As measured, Y2Cu2O5 (Pna21) has a volume of 13.05 Å³/atom (diffraction). Calculations on monoclinic Y₂Cu₂O₅ (yttrium copper oxide) (C2/m) with MACE-MPA-0 (machine-learned potential) yield an atomic volume of 12.6 A^3/atom. Calculations on tetragonal intermetallic PdCu₆ (P4/mmm) with EAM (force field) (remark: doubtful: it relaxed to a cell whose proportions differ from the given one's by over 8%) yield an atomic volume of 13.4 A^3/atom. With DFT-r2SCAN, we obtain for orthorhombic In₄Cu₄Se₇S (Imm2) an atomic volume of 24.1 A^3/atom. With DFT-PBEsol, we obtain for Sn5GeN8 (R-3m) an atomic volume of 12.7 A^3/atom. With DFT-PBEsol, we obtain for trigonal RbFeMo₂O₈ (rubidium iron molybdenum oxide) (P3̄) (remark: not the ground state) an atomic volume of 17.4 A^3/atom. Calculations on Sc4ZrNi5 (P4/mmm) with DFT-r2SCAN yield an atomic volume of 15.8 A^3/atom. Calculations on TiMoSe4 (C2/m) with rVV10 yield an atomic volume of 21.9 A^3/atom. With DFT-r2SCAN, we obtain for tetragonal intermetallic BaSrTa₂Ir₂ (P4mm) an atomic volume of 27.1 A^3/atom. Calculations on triclinic Cr₃OsS₄ (chromium osmium sulfide) (P1̄) with DFT-PBEsol yield an atomic volume of 13.4 A^3/atom. Calculations on tetragonal Ho₂SbO₂ (I4/mmm) with DFT-r2SCAN yield an atomic volume of 19.8 A^3/atom. With r2SCAN+rVV10, we obtain for trigonal intermetallic PtNi₃Cu₂Al₄ (P3m1) an atomic volume of 13.6 A^3/atom. Calculations on tetragonal Zn₄STe₃ (I4̄2m) with PET-MAD-S 1.6 (machine-learned potential) yield an atomic volume of 26.0 A^3/atom. Calculations on cubic PbRa₂TeO₆ (Fm3̄m) with r2SCAN+rVV10 yield an atomic volume of 16.6 A^3/atom. Calculations on orthorhombic intermetallic Ta₃Ti₃WCo₅ (Imm2) with DFT-PBEsol yield an atomic volume of 13.8 A^3/atom. Calculations on orthorhombic Y₃CTe (Cmcm) with DFT-r2SCAN yield an atomic volume of 23.6 A^3/atom. With MACE-MPA-0 (machine-learned potential), we obtain for Be2ZnTe3 (Cc) an atomic volume of 25.2 A^3/atom. With DFT-PBEsol, we obtain for monoclinic Ti₆AsPO (Cm) an atomic volume of 13.8 A^3/atom. With SevenNet-0 (machine-learned potential), we obtain for trigonal Mo₂CrRuN₄ (molybdenum chromium ruthenium nitride) (P3m1) an atomic volume of 9.7 A^3/atom. Experimentally, InS (Pnnm) has a volume of 23.29 Å³/atom (diffraction). With DFT-r2SCAN, we obtain for orthorhombic InS an atomic volume of 24.9 A^3/atom. Calculations on Fe2Co2Pd (I4/mmm) with DFT-r2SCAN yield an atomic volume of 12.2 A^3/atom. With PET-MAD-S 1.6 (machine-learned potential), we obtain for tetragonal La₅TlSe₄ (lanthanum thallium selenide) (I4/m) an atomic volume of 29.5 A^3/atom. With DFT-r2SCAN, we obtain for rhombohedral intermetallic Ti₂CoAl (R3m) (remark: doubtful) an atomic volume of 15.0 A^3/atom. With DFT-PBEsol, we obtain for tetragonal CuSrAsF (P4/nmm) an atomic volume of 17.6 A^3/atom. With DFT-PBEsol, we obtain for Be3HgS4 (P-43m) an atomic volume of 16.6 A^3/atom. Calculations on tetragonal intermetallic V₂Pt₃ (I4/mmm) with MEAM (force field) yield an atomic volume of 14.3 A^3/atom. Calculations on tetragonal RbCaCl₃ (rubidium calcium chloride) (I4/mcm) with CHGNet 0.3.0 (machine-learned potential) yield an atomic volume of 31.3 A^3/atom. Calculations on Ta2Pt4Ni3 (C2/m) with EAM (force field) yield an atomic volume of 14.0 A^3/atom. Calculations on monoclinic In₆AlGa₃P₁₀ (indium aluminum gallium phosphide) (Pm) with SOGGA yield an atomic volume of 23.0 A^3/atom. With PET-MAD-S 1.6 (machine-learned potential), we obtain for Ag8Au2Sn2BiSb3 (Fmm2) an atomic volume of 21.0 A^3/atom. Calculations on tetragonal SrCaMg₈Ge₆ (strontium calcium magnesium germanide) (I4/mmm) with DFT-PBEsol yield an atomic volume of 22.0 A^3/atom. With DFT-HSE06, we obtain for monoclinic NaLiO₂ (sodium lithium oxide) (Cm) an atomic volume of 10.3 A^3/atom. With MACE-MPA-0 (machine-learned potential), we obtain for L12 Al₃Sc (Pm3̄m) an atomic volume of 17.3 A^3/atom.